## Hg3Te2O4F4 in P-1
HSE06, of the electrons alone, at long wavelengths results
birefringence: 0.237
refractive index: 1.739

## Pt3Bi2 intermetallic in R-3m
PET-MAD, harmonic (on a structure that the potential relaxed and DFT didn't) results
wavenumber of the lowest-lying q = 0 optical phonon computed with an ML potential (negative for an unstable mode): 55 cm^-1
highest zone-centre mode wavenumber from an ML force field neglecting LO/TO splitting: 137 cm^-1
minimum phonon frequency over cell-doubling q-points with a machine-learned interatomic potential (negative values denote imaginary frequencies): 32 cm^-1
frequency of the most unstable phonon mode with a machine-learned interatomic potential (negative, or 0 if all modes are stable): 0 cm^-1
highest phonon frequency from a machine-learned interatomic potential: 154 cm^-1
first moment of the normalised phonon DOS from a machine-learned potential: 89 cm^-1

## BaLaSbSe in F-43m
DFT-r2SCAN results
electron band mass: 0.36 m₀

## sodium tin arsenide NaSn3As4 in R-3m
DFT-r2SCAN results
magnetization M: 0.00 μB/atom

## magnesium gallium hydride Mg2Ga2H in Amm2
DFT-r2SCAN results
density: 3.86 g/cm^3
cohesive energy Ec: 2.31 eV atom⁻¹
D(EF): 0.231 per eV per atom

## CaReH8 in Imm2
DFT-r2SCAN results
magnetization M: 0.00 μB/atom

## TiP2S6 in Fdd2
DFT-r2SCAN results
calculated direct band gap: 1.66 eV

## PaSe in P-6m2
DFT-r2SCAN results
density: 10.28 g/cm^3
cohesive energy Ec: 5.65 eV atom⁻¹
D(EF): 0.409 per eV per atom

## barium niobium oxide Ba3Nb16O23 in Cmmm
DFT-r2SCAN results
flat-surface absorptance averaged over the solar spectrum: 60 %
luminous transmittance in daylight (200 nm film): 0.0 %
ratio of the second-largest to the largest principal plasma energy: 0.79
optical reflectance for 555 nm light: 39 %
LSPR quality factor −ε′/ε″ (λ = 555 nm): 0.00
reflectance contrast between polarisations at 555 nm: 6 points

## Ni3In2Ga in P6/mmm
DFT-r2SCAN results
density: 8.18 g/cm^3
cohesive energy Ec: 3.84 eV atom⁻¹
D(EF): 0.37 per eV per atom

## 2H-AlN
r²SCAN+rVV10 results
V/N: 10.4 A^3/atom
experiment: volume = 10.43 Å³/atom (diffraction)

## platinum aluminum boride Pt5Al2B in Cmmm
DFT-PBE results
magnetization M: 0.00 μB/atom

## lithium yttrium telluride LiYTe2 in R-3m
r²SCAN+rVV10 results
magnetization M: 0.00 μB/atom

## tungsten osmium silicide WOsSi in Pnma
DFT-r2SCAN results
V/N: 14.1 A^3/atom

## strontium rhodium gallium germanide SrRh4Ga3Ge3 in P-6m2
r²SCAN, from the optical spectrum results
ωp,intra: 4.18 eV

## calcium titanium nitride CaTi3N4 in R-3m
linear response in r²SCAN results
electron-phonon coupling constant λ: 0.62